When La18Ir3CoNi2 [P-1] is calculated with PBEsol, the atomic volume is 32.6 Å3/atom.
We ran GFN1-xTB (tight binding) on W2S3Se [Cm] (+1.2% biaxial strain in the (100) plane) (remark: doubtful: it relaxed to a cell whose proportions differ from the given one's by over 8%) and found that its atomic volume is 17.7 Å3/atom.
We ran OFR2 on trigonal Al3SbAs2 [P-3m1] and found that its atomic volume is 19.8 Å3/atom.
We ran r2SCAN+D3(BJ) on hexagonal NaAs4N3O6 [P6/mmm] and found that its atomic volume is 15.3 Å3/atom.
We ran TM on orthorhombic Au3W [Pmmn] and found that its atomic volume is 16.6 Å3/atom.
When tetragonal Co2Zr2Y [I4/mmm] is calculated with MACE-MPA-0 (machine-learned potential), the atomic volume is 19.7 Å3/atom.
We ran HSE06 on orthorhombic BiSc4Se3 [Pmmm] (+2.4% axial strain in the [010] direction) and found that its atomic volume is 22.3 Å3/atom.
When monoclinic Ni2VTe6 [C2/m] (external pressure of 6 GPa) is calculated with rVV10, the atomic volume is 23.2 Å3/atom.
We ran HSE06 on tetragonal In3Ru [P4_2/mnm] and found that its atomic volume is 22.3 Å3/atom.
We ran r2SCAN on tetragonal Cr5V3 [P4/mmm] (under biaxial strain of +2% in the (110) plane) and found that its atomic volume is 12.1 Å3/atom.
When trigonal Ni2CoTi2Si4 [P-3m1] is calculated with PBEsol, the atomic volume is 13.6 Å3/atom.
When tetragonal Cr7V [I4/mmm] (external pressure of 6 GPa) is calculated with SevenNet-l3i5 (machine-learned potential), the atomic volume is 11.5 Å3/atom.
When rhombohedral InMoMg2O6 [R3] (under biaxial strain of -1% in the (0001) plane) is calculated with MS1, the atomic volume is 11.1 Å3/atom.
When CaC2-II [C2/c] is calculated with PBEsol, the atomic volume is 15.5 Å3/atom. In the lab, CaC2 (P-1) shows a volume of 16.32 Å³/atom (diffraction).
We ran SevenNet-l3i5 (machine-learned potential) on Sc6TaO12 [R-3] and found that its atomic volume is 11.7 Å3/atom.
When CsSnBiBr6 [P312] is calculated with SCAN, the atomic volume is 43.5 Å3/atom.
We ran GFN1-xTB (tight binding) on InGa4AlP6 [Pmm2] (+3% uniaxial strain along [001]) and found that its atomic volume is 22.9 Å3/atom.
We ran r2SCAN on monoclinic W6Nb [C2/m] and found that its atomic volume is 16.2 Å3/atom.
When CuMoO4 [C2/c] is calculated with PET-OMat-S (machine-learned potential), the atomic volume is 12.3 Å3/atom. Experimentally, CuMoO4 (P-1) has a volume of 11.13 Å³/atom (diffraction).
We ran HSE06 on L12 Al3Ti (-2% axial strain in the [110] direction) and found that its atomic volume is 15.3 Å3/atom.
When monoclinic Al2In4NAs5 [Pm] is calculated with MACE-MPA-0 (machine-learned potential), the atomic volume is 24.7 Å3/atom.
We ran PET-OMat-S (machine-learned potential) on B2 NiMn [Pm-3m] and found that its atomic volume is 12.4 Å3/atom. Experiment gives NiMn (Pm-3m) a volume of 13.23 Å³/atom (diffraction).
When monoclinic ordered Hf0.5Zr0.25Ti0.25N [C2/m] (+2% axial strain in the [100] direction) is calculated with MACE-MPA-0 (machine-learned potential), the atomic volume is 11.5 Å3/atom.
We ran rev-vdW-DF2 on trigonal V2ZrSe4Te2 [P3m1] and found that its atomic volume is 23.1 Å3/atom.